Compound & Symmetry & Case & Theory & Remark & Result & experiment \\
\hline
Hf$_{3}$TaTi$_{6}$Ir$_{2}$ & R3m & - & r²SCAN+rVV10 & doubtful: it includes the strain energy of another functional's geometry & ΔH$_{f}$ -0.45 eV per atom & - \\
Ir$_{2}$RhCu & I-4m2 & - & DFT-PBEsol & - & average volume per atom 13.3 Å³/atom & - \\
PbCd$_{5}$Te$_{3}$S$_{3}$ & P1 & - & PET-OMAD-S (machine-learned potential) & - & isotropic aggregate V$_{S}$ 1.418 km s⁻¹; Debye temperature (elastic) 152.9 K & - \\
Hf2Ti2SSe7 & P3m1 & +2% biaxial strain in the (0001) plane & r²SCAN+D3(BJ) & - & average volume per atom 23.9 Å³/atom & - \\
Ta$_{5}$Cu & Cmmm & - & MACE-MPA-0 (machine-learned potential) & - & ΔH$_{f}$ 0.12 eV per atom & - \\
CoAg$_{2}$Cu & P4/mmm & - & optPBE-vdW & without LO-TO splitting & highest-frequency Γ mode without LO–TO splitting 201 cm^-1 & - \\
Tl2ZnGeS4 & I-42m, No. 121 & - & DFT-PBEsol & - & directional harmonic mean hole mass ⟨1/m$_{h}$*⟩⁻¹ 0.644 m0 & - \\
Rb$_{2}$NaLiBr$_{4}$ & P4mm & - & BEEF-vdW & - & theoretical energy band gap 3.69 eV & - \\
Mg4HgSeTe4 & I-4 & - & DFT (r2SCAN) & - & ΔH$_{f}$ -0.96 eV per atom & - \\
LaIn$_{2}$BiTe$_{4}$ & P2/m & - & DFT-PBEsol & without LO-TO splitting & highest-frequency Γ mode without LO–TO splitting 137 cm^-1 & - \\
Pd4InGaAl4 & #12 & - & DFT (LDA) & doubtful: it includes the strain energy of another functional's geometry & ΔH$_{f}$ -0.68 eV per atom & - \\
Mg3ScAg4 & P4/mmm & - & hybrid DFT (HSE06) & - & ΔH$_{f}$ -0.23 eV per atom & - \\
LiInS2 & P-4m2 & - & DFT (r2SCAN) & - & theoretical density 3.402 g cm⁻³; mean nearest-neighbour distance 2.439 angstrom; lattice parameter a 3.968 angstrom; length of lattice vector c 5.764 angstrom; mean bond length between the Li site and its 4 nearest neighbours 2.426 angstrom & LiInS2 (orthorhombic, Pna21): density = 3.54 g/cm³ \\
TeO$_{2}$ & C2 & +3% (100) biaxial strain & HISS & - & theoretical lowest direct bandgap 4.898 eV & unstrained TeO2 (alpha-TeO2 (paratellurite), P41212): smallest direct gap = 3.79 eV (powder, diffuse reflectance spectroscopy) \\
V2Pd & P4/nmm & - & r²SCAN+D3(BJ)-ATM+SOC & - & average volume per atom 13.7 Å³/atom & - \\
TiSHI & R3m & - & rVV10 & - & average volume per atom 18.0 Å³/atom & - \\
GaNbO$_{4}$ & P2/c & - & DFT-PBEsol & - & theoretical lowest direct bandgap 3.243 eV & - \\
MgHg$_{3}$SeTe$_{2}$S & Pm & - & WC & - & ΔH$_{f}$ -0.42 eV per atom & - \\
Cu$_{2}$Al & I4/mmm & - & DFT (r2SCAN) & - & average volume per atom 12.3 Å³/atom & - \\
Ba$_{3}$In$_{4}$O$_{9}$ & R-3 & - & DD-r²SCANH & - & theoretical lowest direct bandgap 4.053 eV & - \\
2H-WTe$_{2}$ & P6$_{3}$/mmc & - & vdW-DF-cx & without LO-TO splitting & highest-frequency Γ mode without LO–TO splitting 248 cm^-1 & - \\
In$_{2}$SnGeSe$_{4}$ & P2/m & - & hybrid DFT (HSE06) & without LO-TO splitting & highest-frequency Γ mode without LO–TO splitting 152 cm^-1 & - \\
CaMg$_{2}$P$_{2}$ & P-3m1 & under uniaxial strain of -2.4% in the [0001] direction & DFT-PBEsol & - & average volume per atom 20.8 Å³/atom & - \\
YAgSSe & Cmm2 & under uniaxial strain of +0.75% in the [010] direction & DFT (r2SCAN) & without LO-TO splitting & highest-frequency Γ mode without LO–TO splitting 298 cm^-1 & - \\
SrAg$_{2}$Zn$_{2}$ & I4/mmm & - & r²SCAN+rVV10 & - & mean density of states in a window of roughly ±0.2 eV centred on E$_{F}$ 0.445 states/eV per atom & - \\
LiSrP & P6$_{3}$/mmc & - & MACE-MPA-0 (machine-learned potential) & - & average volume per atom 22.4 Å³/atom & - \\
NaInAs$_{2}$O$_{7}$ & C2 & - & DFT (r2SCAN) & - & lowest optical-branch frequency at the BZ center (negative for an imaginary mode) 54.85 cm^-1; ε$_{∞}$ (isotropic average) 3.096; zero-frequency electronic refractive index (directional average) 1.760 & - \\
TiNb2Si2C5 & P3m1 & - & DFT-PBEsol & - & average volume per atom 12.2 Å³/atom & - \\
Nb$_{3}$CN$_{2}$ & P-62m & - & TM & - & average volume per atom 11.0 Å³/atom & - \\
CoNiGe$_{4}$ & R-3m & under an applied pressure of 7.5 GPa & MACE-MPA-0 (machine-learned potential) & - & lowest optical-branch frequency at the BZ center (negative for an imaginary mode) 72.31 cm^-1 & - \\
LiKSO$_{4}$ & I-4 & - & DFT (r2SCAN) & - & ε$_{∞}$ (isotropic average) 2.038; zero-frequency electronic refractive index (directional average) 1.428; n$_{e}$ − n$_{o}$ -0.004 & LiKSO4 (II, P63): size of the birefringence = 0.0006 (at 546.1 nm); LiKSO4 (P63): refractive index = 1.4717 (at 589 nm, along c, 298 K) \\
CdInGaTe$_{2}$S$_{2}$ & P1 & - & DFT (r2SCAN) & - & lowest optical-branch frequency at the BZ center (negative for an imaginary mode) 57.74 cm^-1; ε$_{∞}$ (isotropic average) 7.062; zero-frequency electronic refractive index (directional average) 2.657 & - \\